We ran optB86b-vdW on Cu₃N [#221] (remark: without LO-TO splitting) and found that its highest optical phonon frequency at Γ is 651 cm^-1. Experimentally, Cu3N (cubic anti-ReO3, Pm-3m) has a highest zone-centre phonon of 629.1 cm⁻¹ (film, FTIR reflectivity and transmissivity).
When Ti2InC [P63/mmc] is calculated with RPBE (remark: without LO-TO splitting), the highest optical phonon frequency at Γ is 609 cm^-1.
We ran DFT (LDA) on scheelite-type CaMoO4 [I41/a] (remark: without LO-TO splitting) and found that its highest optical phonon frequency at Γ is 890 cm^-1. Experimentally, CaMoO4 (I41/a) has a highest zone-centre phonon of 880 cm⁻¹ (scheelite, powder, Raman).
We ran BEEF-vdW on zinc blende InAs [#216] (remark: without LO-TO splitting) and found that its highest optical phonon frequency at Γ is 196 cm^-1. Experiment gives it a highest zone-centre phonon of 216.3 cm⁻¹ (Raman line scan).
When NiO [Fm-3m] is calculated with vdW-DF-cx (remark: without LO-TO splitting), the highest optical phonon frequency at Γ is 364 cm^-1. In the lab, NiO (Fm-3m) shows a highest zone-centre phonon of 399 cm⁻¹ (at room temperature, by infrared reflectivity, on a single crystal).
We ran BEEF-vdW on rock salt CaO [#225] (remark: without LO-TO splitting) and found that its highest optical phonon frequency at Γ is 252 cm^-1. Experiment gives it a highest zone-centre phonon of 295 cm⁻¹ (infrared dielectric response).
We ran r²SCANh on bismuthinite (Bi₂S₃) (remark: without LO-TO splitting) and found that its highest optical phonon frequency at Γ is 313 cm^-1.
When scheelite SrWO₄ [#88] is calculated with PET-MAD, harmonic, on a structure that the potential relaxed and DFT didn't (remark: without LO-TO splitting), the highest optical phonon frequency at Γ is 929 cm^-1. Measurements on it find a highest zone-centre phonon of 921 cm⁻¹ (room-temperature Raman scattering).